W$_{2}$GeSi$_{3}$ (Imma) by MACE-MPA-0 (machine-learned potential) → average volume per atom 13.9 Å³/atom
3C-SiC (F$\bar{4}$3m) by LDA → average volume per atom 10.2 Å³/atom [observed: volume 10.35 Å³/atom (diffraction)]
Ta3B4 (Immm) by GGA-PBEsol → average volume per atom 10.2 Å³/atom [observed: volume 10.30 Å³/atom (diffraction)]
ScIn$_{3}$O$_{6}$ (Cm) by MACE-MPA-0 (machine-learned potential) → average volume per atom 13.4 Å³/atom
WMoSe$_{4}$ (C2/m) by rev-vdW-DF2 → average volume per atom 20.6 Å³/atom
RuAl (P213) by LDA → average volume per atom 13.4 Å³/atom [observed: RuAl (Pm-3m): volume 13.39 Å³/atom (diffraction)]
Y$_{2}$ScGaN$_{4}$ (R3m) by GGA-PBEsol → average volume per atom 12.3 Å³/atom
Ga2BAsSb2 (Imm2) by SevenNet-0 (machine-learned potential) (remark: doubtful: it relaxed to a cell whose proportions differ from the given one's by over 8%) → average volume per atom 22.6 Å³/atom
NbB$_{2}$ (Cmmm) by GGA-PBE → average volume per atom 9.3 Å³/atom
rock-salt YBi (Fm-3m) by GGA-PBEsol → average volume per atom 30.3 Å³/atom
Cd$_{2}$ZnO$_{3}$ (P$\bar{3}$m1) by GGA-PBEsol → average volume per atom 11.9 Å³/atom
ScGaO3 (R3c) by SevenNet-0 (machine-learned potential) → average volume per atom 11.0 Å³/atom
B2PN (Cm) by GFN1-xTB (tight binding) → average volume per atom 8.9 Å³/atom
FeB-type HfSi by GGA-PBEsol → average volume per atom 16.8 Å³/atom [observed: volume 16.97 Å³/atom (diffraction)]
InAlZnO4 (R3m) by MACE-MPA-0 (machine-learned potential) → average volume per atom 11.6 Å³/atom
AlGa$_{3}$P$_{4}$ (P$\bar{4}$3m) by GGA-PBEsol → average volume per atom 20.2 Å³/atom
Mg$_{10}$CdPb (P$\bar{6}$2m) by MACE-MPA-0 (machine-learned potential) → average volume per atom 23.2 Å³/atom
TiVO$_{4}$ (I$\bar{4}$m2) by GGA-PBE → average volume per atom 11.3 Å³/atom
TaTi$_{3}$Si$_{4}$ (Pmmm) by GGA-PBE → average volume per atom 15.0 Å³/atom
Sc$_{4}$PdPtCd$_{2}$Zn$_{4}$ (Cm) by PET-OMAD-S (machine-learned potential) → average volume per atom 17.3 Å³/atom
Tl$_{2}$VCS (P$\bar{6}$m2) by MACE-MPA-0 (machine-learned potential) → average volume per atom 20.3 Å³/atom
Ta$_{3}$Ga (Pm$\bar{3}$n) by MACE-MPA-0 (machine-learned potential) → average volume per atom 16.7 Å³/atom
Mn$_{4}$Fe$_{8}$CoNi$_{3}$ (I4mm) by SevenNet-l3i5 (machine-learned potential) → average volume per atom 11.2 Å³/atom
Cu2TlS2 (I4/mmm) by PET-OMat-S (machine-learned potential) → average volume per atom 19.8 Å³/atom [observed: volume 19.09 Å³/atom (diffraction)]
SiGe (I$\bar{4}$m2) by SevenNet-l3i5 (machine-learned potential) → average volume per atom 22.0 Å³/atom
Sn2Ge3Si7 (Cm) by SevenNet-l3i5 (machine-learned potential) → average volume per atom 23.4 Å³/atom
Ti2SiGe (Pmn21) by GGA-PBEsol → average volume per atom 15.1 Å³/atom
MnSe (Fm$\bar{3}$m) by GGA-PBEsol (remark: not the ground state) → average volume per atom 18.0 Å³/atom [observed: volume 20.66 Å³/atom (diffraction)]
Sb4Te3Se3 (Cm) by MACE-MPA-0 (machine-learned potential) → average volume per atom 32.1 Å³/atom
Mg$_{2}$ZnO$_{3}$ (C2/m) by SevenNet-l3i5 (machine-learned potential) → average volume per atom 9.8 Å³/atom
Sr$_{2}$ZrTiO$_{6}$ (I4/m) by MACE-MPA-0 (machine-learned potential) → average volume per atom 13.3 Å³/atom
Cs$_{2}$PtF$_{6}$ (Fm$\bar{3}$m) by r2SCAN+SOC → average volume per atom 20.5 Å³/atom